## full-Heusler Co₂MnGa, +1.5% uniaxial strain along [111]
HSE06 results
remark: doubtful
average volume per atom: 14 A^3/atom

## BaSrAl4 (Imm2)
PBEsol results
average volume per atom: 25 A^3/atom

## tetragonal Hf₄FeNi (P4/mmm)
PET-OMat-S (machine-learned potential) results
average volume per atom: 18 A^3/atom

## monoclinic Po₃TeCl₄ (Cm)
optPBE-vdW results
average volume per atom: 33 A^3/atom

## beta-beryllium oxide, +1.2% biaxial strain in the (100) plane
PBEsol results
average volume per atom: 7 A^3/atom
lab value: unstrained BeO (P42/mnm): volume 6.97 Å³/atom (diffraction)

## trigonal Cd₄STe₃ (P3m1)
r2SCAN+D3(BJ) results
average volume per atom: 32 A^3/atom

## orthorhombic GeSi₂ (Imma)
GFN1-xTB (tight binding) results
average volume per atom: 23 A^3/atom

## hexagonal Sc₃Cu₃SiGe₂ (P6̄2m)
optPBE-vdW results
average volume per atom: 16 A^3/atom